SCAN run on ScGa2AlN4 (space group P3m1) (remark: doubtful: it includes the strain energy of another functional's geometry) finished: formation energy = -1.16 eV per atom
SevenNet-l3i5 (machine-learned potential) run on LiNbO3-type magnesium titanate (space group R3c, rhombohedral) finished: formation energy = -2.94 eV per atom [measured: MgTiO3 (R-3): formation enthalpy = -1570 kJ/mol (298 K, Kubaschewski's thermochemical tables)]